Simulation summary

1. LiCu2As2 (space group C2/m): r²SCAN+rVV10 total magnetic moment per atom 0.00 μ_B/atom
2. YReB2 (space group Pnma): r2SCAN total magnetic moment per atom 0.00 μ_B/atom
3. Na2TeO3 (space group Cc): r²SCANh volume per atom 14.8 A^3/atom; vs experiment: Na2TeO3 (P21/c): volume = 14.67 Å³/atom (diffraction)
4. ScW2Rh (space group P4mm): r2SCAN bulk modulus B 191 GPa
5. cubic Rb2TeBr6: PBE total magnetic moment per atom 0.00 μ_B/atom
6. NaTaSe2 (space group P-6m2): r2SCAN calculated E_gap 0.55 eV
7. Cs3EuAlTe4 (space group C2): PBE volume per atom 51.9 A^3/atom
8. CaNi2GaO6 (space group C2): HSE06 calculated minimum direct band gap 2.28 eV
9. LiLuO2 (space group I41/amd): PBE0 total magnetic moment per atom 0.00 μ_B/atom
10. NaMnInS3 (space group P21): r2SCAN calculated E_gap 2.25 eV
11. TiWC2 (space group R3m): r2SCAN formation enthalpy -0.60 eV atom⁻¹
12. Sr2CoH5 (space group P4/nmm): r2SCAN total magnetic moment per atom 0.00 μ_B/atom
13. Ag2CrF6 (space group C2/m): r²SCAN+U volume per atom 13.7 A^3/atom
14. Gd2Rh3Ir (space group R-3m): r2SCAN modulus of rigidity 69 GPa, tensile modulus 183 GPa
15. Au2As2O7 (space group Imm2): r2SCAN theoretical density 5.99 g/cm3, decomposition energy (negative if stable) 148 meV per atom, atomisation energy per atom 3.65 eV atom⁻¹
16. ullmannite-type BiIrSe: r2SCAN high-frequency dielectric constant ε∞ (r2SCAN) 21.05
17. Ti7Fe9Al2 (space group R-3m): r2SCAN volume per atom 13.7 A^3/atom
18. MgMoO4 (space group F-43m): HSE06 calculated E_gap 6.10 eV; vs experiment: MgMoO4 (C2/m): optical gap = 4.97 eV (the energy at which the edge's Urbach tails converge, from 100 to 500 K, by optical absorption, on a single crystal)
19. V3As2O9 (space group P4bm): r²SCAN+U+rVV10 formation enthalpy -2.05 eV atom⁻¹
20. CoMnFe4O8 (space group F-43m), start: HSE06: DFT (HSE06) HSE06 starting-point band gap for G0W0 1.87 eV
21. Cs2I3 (space group P-3m1): HSE06 calculated minimum direct band gap 2.80 eV
22. InCl (space group P213): r²SCAN+rVV10 theoretical density 4.26 g/cm3, atomisation energy per atom 2.95 eV atom⁻¹; vs experiment: InCl (phase not stated): density = 4.19 g/cm³ (cubic)
23. NbO2I (space group Pnma): HSE06 calculated minimum direct band gap 2.06 eV
24. Ra2YPaO6 (space group I4/m): r2SCAN formation enthalpy -3.58 eV atom⁻¹
25. Ti2OI2 (space group I4/mmm): r²SCAN+rVV10 largest local moment 0.89 μ_B, μ0M 0.00 T, magnitude of the spin polarization at the Fermi level 0.0 %, magnetic energy difference ΔE = E_other − EFM (lowest-energy other order) -158 meV per magnetic atom
26. CoVO4 (space group Cmcm): r²SCAN+U total magnetic moment per atom 0.00 μ_B/atom
27. TmMn4Ge2 (space group R-3m): r2SCAN volume per atom 16.5 A^3/atom
28. SrTa2Nb2O6 (space group P4/mmm): r2SCAN modulus of rigidity 124 GPa, tensile modulus 314 GPa
29. ScCuGe (space group P-62m): r2SCAN formation enthalpy -0.71 eV atom⁻¹
30. LuO(OH) (space group R-3m): r²SCANh calculated minimum direct band gap 5.41 eV, theoretical density 7.81 g/cm3, decomposition energy (negative if stable) 37 meV per atom
31. LuZnAlGe2 (space group P-3m1): r2SCAN formation enthalpy -0.42 eV atom⁻¹
32. half-Heusler MgPtSb: r2SCAN theoretical density 9.09 g/cm3, atomisation energy per atom 4.10 eV atom⁻¹, total DOS at the Fermi energy 0.40 per eV per atom